Crystal  Symmetry  Functional  Bulk modulus [GPa]  experiment
triclinic Ga2BaSiSe6  P1  r2SCAN+rVV10  35  -
tetragonal Al4CoEu2Si2  I4/mmm  r2SCAN meta-GGA  72  -
trigonal SnO2  P-3m1  r2SCAN meta-GGA  56  SnO2 (P42/mnm): bulk modulus 205 GPa
Sc8C4N  R-3m  r2SCAN meta-GGA  111  -
hexagonal SnPt2Tb  P6_3/mmc  r2SCAN meta-GGA  142  -
monoclinic SnCdCu2Se3S  Cm  r2SCAN meta-GGA  63  -
tetragonal Mo3Hf2Si4  P4_12_12  r2SCAN meta-GGA  206  -
rhombohedral Mo7WCr8F48  R-3  r2SCAN+U  32  -
hexagonal SnNb4C3  P6_3/mmc  r2SCAN meta-GGA  222  -
orthorhombic CuHf2N  Cmcm  DFT (PBEsol)  183  -
tetragonal ordered CdTe0.25S0.75  I-42m  r2SCAN+rVV10  57  -
Sr2ZnMoO6  P21/c  r2SCAN meta-GGA  149  -
cubic NbAg3Se4  P-43m  r2SCAN meta-GGA  22  -
rhombohedral MoCu2Br6  R-3  r2SCAN+rVV10  23  -
orthorhombic Cu5RbS3  Pmma  r2SCAN+rVV10  47  -
hexagonal ScF3  P6/mmm  r2SCAN meta-GGA  72  ScF3 (Pm-3m): bulk modulus 61 GPa (290 K, neutron powder diffraction)